Cu₂MgSiO₄ [P3̄m1, no. 164], P = 3 GPa by SevenNet-0 (machine-learned potential) -> mean atomic volume 10.6 A^3/atom
In₃P₂As [P3m1, no. 156], (0001) in-plane biaxial strain of +1% by PBE+D3 -> mean atomic volume 27.3 A^3/atom
CoCu [P6̄m2, no. 187] by PBE -> mean atomic volume 11.5 A^3/atom
NaNbSe₂ [P6₃/mmc, no. 194], (0001) in-plane biaxial strain of +1.2% by MACE-MPA-0 (machine-learned potential) -> mean atomic volume 21.2 A^3/atom; vs experiment: unstrained NaNbSe2 (P63/mmc): volume 20.10 Å³/atom (diffraction)
NaSbSe₂ [R3̄m, no. 166] by PBEsol -> mean atomic volume 25.3 A^3/atom
face-centered cubic Tl by PBEsol -> mean atomic volume 28.0 A^3/atom; vs experiment: Tl (P63/mmc): volume 28.57 Å³/atom (297 K, diffraction)
Ca₂ZrTiO₆ [Fm3̄m, no. 225] by LAK -> mean atomic volume 12.9 A^3/atom
CdMgGa₄O₈ [F4̄3m, no. 216] by PBEsol -> mean atomic volume 11.0 A^3/atom
dhcp Al by PET-OMat-S (machine-learned potential) -> mean atomic volume 16.4 A^3/atom; vs experiment: Al (Fm-3m): volume 16.60 Å³/atom (diffraction)
Al₃GaP₄ [P4̄3m, no. 215] by PET-OMAD-S (machine-learned potential) -> mean atomic volume 20.4 A^3/atom
TaMoC₂ [P3̄m1, no. 164] by LDA -> mean atomic volume 10.7 A^3/atom
HfMoSe₅ [I4mm, no. 107] by PET-MAD-S 1.6 (machine-learned potential) -> mean atomic volume 40.3 A^3/atom
Sr₃Ru₂O₅Br₂ [I4/mmm, no. 139] by PBEsol -> mean atomic volume 16.8 A^3/atom
TiRuTe [F-43m] by MACE-MPA-0 (machine-learned potential) -> mean atomic volume 19.5 A^3/atom
WSSe [P6̄m2, no. 187] by GFN1-xTB (tight binding) -> mean atomic volume 17.9 A^3/atom
W₂AgNi [Pmmm, no. 47] by EAM (force field) -> mean atomic volume 15.9 A^3/atom